Calculated properties

With HISS, we obtain for zinc oxide (space group F-43m, cubic) (remark: without LO-TO splitting) a highest Γ-point phonon frequency of 404 cm-1. Experimentally, ZnO (P63mc) has a highest zone-centre phonon of 551.7 cm⁻¹ (single crystal, 10 K, inelastic neutron scattering).

With CHGNet 0.3.0 (machine-learned potential), we obtain for Mo4 Ta1 (space group I4/m, tetragonal) ((001)-plane biaxial strain: +3.6%, cell clamped out of plane) (remark: without LO-TO splitting) a highest Γ-point phonon frequency of 120 cm-1.

Calculations on Co1 La2 Ni1 Se6 (space group R-3, rhombohedral) with GGA-PBEsol (remark: without LO-TO splitting) yield a highest Γ-point phonon frequency of 209 cm-1.

With HSE, we obtain for YNiSi (space group P4/nmm) (remark: without LO-TO splitting) a highest Γ-point phonon frequency of 317 cm-1.

With r²SCAN, we obtain for ordered Ta0.25Nb0.75Mo (space group Pmmm, orthorhombic) (uniaxial strain ε = +1.6% along [010]) (remark: without LO-TO splitting) a highest Γ-point phonon frequency of 253 cm-1.

With r²SCAN+D3(BJ), we obtain for P1 S1 Y1 Zn1 (space group R-3m, rhombohedral) (remark: without LO-TO splitting) a highest Γ-point phonon frequency of 317 cm-1.

Calculations on Ge2 S5 Y2 (space group P-3m1, trigonal) with rVV10 (remark: without LO-TO splitting) yield a highest Γ-point phonon frequency of 296 cm-1.

With MACE-MPA-0 (machine-learned potential), we obtain for Ga5 Sr1 (space group P6/mmm, hexagonal) (remark: without LO-TO splitting) a highest Γ-point phonon frequency of 149 cm-1.

Calculations on In2BiSbSe4 (space group P2/m) with SOGGA (remark: without LO-TO splitting) yield a highest Γ-point phonon frequency of 137 cm-1.

With r²SCAN, we obtain for Ag2 Au1 In1 Sn2 (space group P-4m2, tetragonal) (remark: without LO-TO splitting) a highest Γ-point phonon frequency of 154 cm-1.

With SevenNet-l3i5 (machine-learned potential), we obtain for Ca1 Ge1 H1 In1 (space group P3m1, trigonal) (remark: doubtful: it relaxed to a cell whose proportions differ from the given one's by over 8%; without LO-TO splitting) a highest Γ-point phonon frequency of 1044 cm-1.

Calculations on double perovskite Ba2ScNbO6 (space group Fm-3m) with SevenNet-l3i5 (machine-learned potential) (remark: without LO-TO splitting) yield a highest Γ-point phonon frequency of 757 cm-1.

With GGA-PBEsol, we obtain for Ga2Al3PSb4 (space group R3m) (+4.5% shear strain between [0001] and [11-20]) (remark: without LO-TO splitting) a highest Γ-point phonon frequency of 411 cm-1.

Calculations on Ba1 In3 Zn1 (space group I-4m2, tetragonal) with GGA-PBEsol (remark: without LO-TO splitting) yield a highest Γ-point phonon frequency of 157 cm-1.

Calculations on Fe1 Ta5 (space group Cmmm, orthorhombic) with HSE (remark: without LO-TO splitting) yield a highest Γ-point phonon frequency of 217 cm-1.

Calculations on ordered Ga0.25Al0.75As0.5Sb0.5 (space group P3m1, trigonal) (sheared by +2.25% between the [0001] and [11-20] axes) with GGA-PBEsol (remark: without LO-TO splitting) yield a highest Γ-point phonon frequency of 353 cm-1.

With PET-OMat-S (machine-learned potential), we obtain for Ag1 Nb1 Pt2 (space group P4/mmm, tetragonal) (remark: without LO-TO splitting) a highest Γ-point phonon frequency of 202 cm-1.

With GGA-PBEsol, we obtain for GaAl4N2P3 (space group I-4m2) (-1.2% biaxial strain in the (001) plane) (remark: without LO-TO splitting) a highest Γ-point phonon frequency of 591 cm-1.

Calculations on C4 Si2 Ta1 W1 (space group P3m1, trigonal) with PET-OMAD-S (machine-learned potential) (remark: without LO-TO splitting) yield a highest Γ-point phonon frequency of 782 cm-1.

Calculations on ordered In0.5Ga0.5Se (space group P3m1, trigonal) with HSE06+D3 (remark: without LO-TO splitting) yield a highest Γ-point phonon frequency of 272 cm-1.

With GGA-PBEsol, we obtain for Hf1 Mo1 Ta1 W1 (space group Pmmm, orthorhombic) (lattice fixed to that of TiTaWMo) (remark: without LO-TO splitting) a highest Γ-point phonon frequency of 235 cm-1.

With SevenNet-0 (machine-learned potential), we obtain for Au1 Ge2 In1 O6 (space group R3, rhombohedral) (remark: without LO-TO splitting) a highest Γ-point phonon frequency of 647 cm-1.

Calculations on Cl4 K1 Rb1 Ru1 Se2 (space group I-4m2, tetragonal) with MACE-MPA-0 (machine-learned potential) (remark: doubtful: it relaxed to a cell whose proportions differ from the given one's by over 8%; without LO-TO splitting) yield a highest Γ-point phonon frequency of 280 cm-1.

Calculations on GeBi2Te4 (space group R-3m) (-3.6% uniaxial strain along [1-100]) with DFT-LDA (remark: without LO-TO splitting) yield a highest Γ-point phonon frequency of 157 cm-1. Experimentally, unstrained GeBi2Te4 (R-3m) has a highest zone-centre phonon of 159.8 cm⁻¹ (single crystal, 4 K, Raman scattering).